First-principles data

Compound; Symmetry; observed; Functional; Atomic volume [A^3/atom]
CuMg₃Ni₂O₆; No. 8; -; r²SCAN+U; 9.3
AuSbF₂; No. 5; -; r²SCAN+rVV10; 17.5
SiTe₂Se₂; No. 144; -; r²SCAN+rVV10; 34.4
CoPd₂Au₆Cd₉; No. 12; -; r2SCAN meta-GGA; 18.1
GeNbSbO5; P21/c; -; r²SCAN+rVV10; 14.3
BaZn4O5; Cmc21; -; r2SCAN meta-GGA; 13.7
In2Ta2O5; Amm2; -; r2SCAN meta-GGA; 16.7
cubic BaCl2; Fm-3m; volume = 32.95 Å³/atom (diffraction); r²SCAN+rVV10; 32.3
Co2Hf2NbN5; P63/mmc; -; r2SCAN meta-GGA; 11.5
GaMoSbSe₅; No. 2; -; r²SCAN+rVV10; 24.6
MoSbO₅; No. 2; -; r²SCAN+rVV10; 12.5
Na₄WSe₄S; No. 2; -; r2SCAN meta-GGA; 28.0
CoPd₂ZrO₆; No. 26; -; r²SCAN+U; 11.5
Cr₃SnS₈; No. 166; -; r2SCAN meta-GGA; 19.9
SrBiCoSbO₆; No. 7; -; r²SCAN+U; 12.9
Mg₃Ni₂Fe₇O₁₅F; No. 160; -; r2SCAN meta-GGA; 10.7
TlAuSe; No. 63; -; optB86b-vdW; 28.6
D019 Fe₃Ga; -; Fe3Ga (Pm-3m): volume = 12.67 Å³/atom (diffraction); r2SCAN meta-GGA; 12.2
Ga₂NbO₅; No. 7; -; r2SCAN meta-GGA; 11.8
Mg₂PtSi; No. 194; volume = 16.73 Å³/atom (diffraction); r2SCAN meta-GGA; 16.9
LaTa₂NbN₆; No. 14; -; r²SCAN+rVV10; 12.9
BaTaAg; Pmmn; -; r2SCAN meta-GGA; 30.0
Mg₅B₂; No. 187; -; r2SCAN meta-GGA; 16.7
BaSr₇Ti₄Tc₄O₂₄; No. 47; -; r2SCAN meta-GGA; 12.3